scheelite lutetium orthovanadate, +1.2% biaxial strain in the (110) plane
functional: TPSSh
calculated bandgap: 3.51 eV
lab value: unstrained LuVO4 (I41/amd): band gap 3.79 eV (normal-incidence reflectance maximum)

TiAl3-type Pd3In, +2.25% uniaxial strain along [110], other dimensions held
functional: DFT (r2SCAN)
calculated bandgap: 0.00 eV